With MACE-MPA-0 (machine-learned potential), we obtain for PdNiAu2Sn4 in P-3m1 a ΔH_f of -0.30 eV/atom.
Calculations on TiMo3 in Cmmm (on the lattice of WMo3) with r²SCAN yield an electronic density of states near the Fermi level (within about 0.2 eV) of 0.829 states/eV per atom and an average band velocity magnitude at E_F of 4.630 10⁵ m/s.
Calculations on montroydite (mercury(II) oxide) with PBE+D3(BJ) (remark: without LO-TO splitting) yield a maximum zone-center phonon frequency (no LO-TO splitting) of 558 cm⁻¹.
Calculations on ordered ZnTe₀.₇₅Se₀.₂₅ in P4̄3m with PET-MAD-S 1.6 (machine-learned potential) yield a mean atomic volume of 27.0 Å³/atom.
Calculations on wurtzite GaP in P63mc with PET-MAD-S 1.6 (machine-learned potential) yield a frequency of the lowest Γ-point optical mode (negative values denote imaginary frequencies) of 81.73 cm⁻¹.
With rev-vdW-DF2, we obtain for alpha-lead(II) oxide an electron effective mass of 0.32 m₀.
With PBE, we obtain for tetragonal SZO in I4/mcm a mean atomic volume of 14.2 Å³/atom. When SrZrO3 (Pnma) is measured, the volume is 13.79 Å³/atom (diffraction).
Calculations on In2GaTe2S2 in Pm with PBE+D3(BJ) yield a mean atomic volume of 28.3 Å³/atom.
Calculations on LuYTa₂O₈ in C2 with MACE-MPA-0 (machine-learned potential) yield a mean atomic volume of 12.3 Å³/atom.
Calculations on ScAlAs₂ in R3m with PBEsol yield an electron effective mass of 0.91 m₀.
Calculations on LiO in P-62m with PBE yield a density of 2.278 g/cm^3, an avg. NN distance r_NN of 1.781 Å, a cell parameter a of 5.384 Å, a c of 3.996 Å and an average distance from the Li site to its 6 nearest neighbors of 2.070 Å. As measured, LiO (P63/mmc) has a density of 2.297 g/cm³.
Calculations on InAlSb2 in R3m with HSE06 yield a theoretical band gap of 0.86 eV.
With PBEsol, we obtain for RuIr in P4/mmm (biaxially strained by +0.75% in the (001) plane) (remark: without LO-TO splitting) a maximum zone-center phonon frequency (no LO-TO splitting) of 176 cm⁻¹.
Calculations on ordered Si₀.₅Sn₀.₅ in Pmma (biaxially strained by -1.5% in the (001) plane) with GFN1-xTB (tight binding) (remark: without LO-TO splitting) yield a maximum zone-center phonon frequency (no LO-TO splitting) of 472 cm⁻¹.
Calculations on NiPd₃Ge₄ in Pm with PBEsol yield a cell parameter a of 5.620 Å, a b lattice parameter of 3.544 Å, a c of 6.097 Å, a density of 9.141 g/cm^3, an avg. NN distance r_NN of 2.437 Å and a β angle of the conventional unit cell of 90.09 deg.
Calculations on MnFeCo₂Ni₄ in Pmm2 (under biaxial strain of +1% in the (010) plane, other dimensions fixed) with PET-OMat-S (machine-learned potential) yield a strain energy of 2.568 meV atom⁻¹ and an average in-plane normal stress (+ tensile, − compressive) of 3.635 GPa.
Calculations on NaHF₂ (sodium hydrogen difluoride) in R3̄m (uniaxial strain ∥ [0001]: -3.6%) with optB86b-vdW yield a mean atomic volume of 11.9 Å³/atom. Experiment gives unstrained NaHF2 (R-3m) a volume of 11.98 Å³/atom (diffraction).
Calculations on ScAlP₂ in P3m1 with PBE yield a mean atomic volume of 23.5 Å³/atom.
Calculations on Y₅Al₃N₈ in C2/m with PET-OMat-S (machine-learned potential) yield an arithmetic mean of the Voigt and Reuss shear moduli of 75.84 GPa, a Hill Young's modulus E_H of 184.2 GPa, a Hill-averaged Poisson ratio of 0.215, a polycrystalline longitudinal sound velocity of 6.392 km s⁻¹, a v_t (polycrystal) of 3.853 km s⁻¹ and a θ_D from the mean sound velocity of 540.1 K.
With r²SCAN, we obtain for Y₂PF₃ in Cmmm (at 6 gigapascals) (remark: without LO-TO splitting) a maximum zone-center phonon frequency (no LO-TO splitting) of 581 cm⁻¹.
With PBE+D3(BJ), we obtain for BaMg₂P₂ in P3̄m1 a mean atomic volume of 24.4 Å³/atom.
With r²SCAN, we obtain for Mn₂Pt₃Ni₃ in P4mm (uniaxial strain ∥ [100]: +3%) a magnetic moment per atom of 1.34 μ_B/atom.
With PBEsol, we obtain for CsTlF₃ in Fm3̄m (biaxially strained by -1.6% in the (110) plane) a mean atomic volume of 20.9 Å³/atom.
With r²SCAN, we obtain for Al3As2P in P3m1 an elastic constant C33 of 163.4 GPa, an elastic constant C44 of 41.80 GPa, a Hill-averaged Poisson ratio of 0.255, a Vickers hardness H_V from an empirical formula of 7.159 GPa, a polycrystalline longitudinal sound velocity of 6.624 km s⁻¹ and a v_t (polycrystal) of 3.798 km s⁻¹.